Calculated properties

| formula | symmetry | system | functional | remark | highest phonon wavenumber at q = 0 (without LO–TO splitting) [cm^-1] | lab value |
|---|---|---|---|---|---|---|
| ordered MgS0.8Te0.2 | I-4m2, #119 | - | DFT (PBEsol) | without LO-TO splitting | 379 | - |
| ordered BCl0.5Br2.5 | Pm, #6 | at 4 gigapascals | r2SCAN+D3(BJ) | without LO-TO splitting | 901 | - |
| Nb3Co4Zn | R-3m, #166 | same cell size and shape as Cr3Co4Zn | MACE-MPA-0 (machine-learned potential) | without LO-TO splitting | 291 | - |
| ordered In0.5Ga0.5AlO3 | R3m, #160 | - | MACE-MPA-0 (machine-learned potential) | without LO-TO splitting | 664 | - |
| SrBePH | P3m1, #156 | same cell size and shape as CaBePH | hybrid DFT (HSE06) | without LO-TO splitting | 1528 | - |
| 3R-MoS2 | R3m | +2% uniaxial strain along [1-100], other dimensions held | PET-MAD-S 1.6+D3(BJ) (machine-learned potential) | without LO-TO splitting | 434 | unstrained MoS2 (P63/mmc): highest zone-centre phonon = 470 cm⁻¹ (300 K, infrared reflectivity) |
| magnesium silicide | Fm-3m, #225 | under uniaxial strain of +2.4% in the [001] direction | WC | without LO-TO splitting | 271 | unstrained Mg2Si (Fm-3m): highest zone-centre phonon = 267 cm⁻¹ (at 300 K) |
| full-Heusler FeCo2Ge | - | under uniaxial strain of +1.6% in the [111] direction | HISS | without LO-TO splitting | 260 | - |
| NaSr2Nb3O10 | P4/mmm | - | DFT (PBEsol) | without LO-TO splitting | 927 | - |
| Sc3In2AlN6 | P-3m1, #164 | - | DFT (r2SCAN) | without LO-TO splitting | 689 | - |
| EuIn2O4I | P4/mmm | - | MACE-MPA-0 (machine-learned potential) | without LO-TO splitting | 525 | - |
| Ni4Sn5Ge3 | P-43m | +2.4% uniaxial strain along [001] | hybrid DFT (HSE06) | without LO-TO splitting | 216 | - |